Calculated properties

With PET-OMAD-S+D3(BJ) (machine-learned potential), we obtain for Mg2BrI3 (space group Pm) a volume of 30 Å³/atom.
Calculations on TiTe (space group I4_1md) with LDA (remark: without LO-TO splitting) yield a highest zone-center phonon frequency of 267 cm-1.
Calculations on Pb2Cd2SSe3 (space group Pm) with PET-MAD-S 1.6 (machine-learned potential) yield a shear modulus (Hill average) of 22.55 GPa, a Young's modulus (Hill average) of 59.86 GPa, a Poisson's ratio (Hill average) of 0.328, a longitudinal speed of sound in a polycrystal of 3.439 km/s, a transverse speed of sound in a polycrystal of 1.742 km/s and an elastic Debye temperature of 197.8 K.
With HSE06, we obtain for GaAl3As2PSb (space group Cm) a density of 3.959 g/cm³, a mean distance to the nearest neighbour of 2.452 Å, a lattice constant a of 8.131 Å, a lattice constant b of 8.137 Å, a lattice constant c of 5.746 Å and a β of the conventional cell of 90.04 °.
With r2SCAN, we obtain for LiO (space group C2/m) a volume of 9 Å³/atom. In experiments on LiO (P63/mmc), the volume is 8.47 Å³/atom (diffraction).
With r2SCAN, we obtain for KSbTe2 (space group C2/c) a mean electron effective mass of 0.40 m_e.
Calculations on ZnAg2TiS4 (space group I-4) with PBEsol (remark: without LO-TO splitting) yield a highest zone-center phonon frequency of 403 cm-1.
With HSE06, we obtain for Ba8Ge2AsP (space group I4/mmm) a formation energy of -0.8 eV/atom.